LiCl (#186) was studied in r2SCAN+rVV10, where its net magnetic moment equals 0.00 μB/atom.
Within HSE06 hybrid DFT, CaZrGeO5 (#2) is found to have a theoretical band gap of 5.69 eV.
ErZnAsO (#129) was studied in a photovoltaic cell's simulation (drift-diffusion, with HSE06's gap and AMSET on r2SCAN's bands), where its cell efficiency under the lamp equals 4.67 %, its fill factor under the lamp equals 72 %, its short-circuit current per watt under the lamp equals 95 mA/W and its open-circuit voltage under the lamp equals 0.68 V.
rock-salt MgSe (#225) was studied in r2SCAN meta-GGA, where its bulk modulus equals 66 GPa. In the lab, it shows a bulk modulus of 62.8 GPa (powder, energy-dispersive X-ray diffraction under pressure).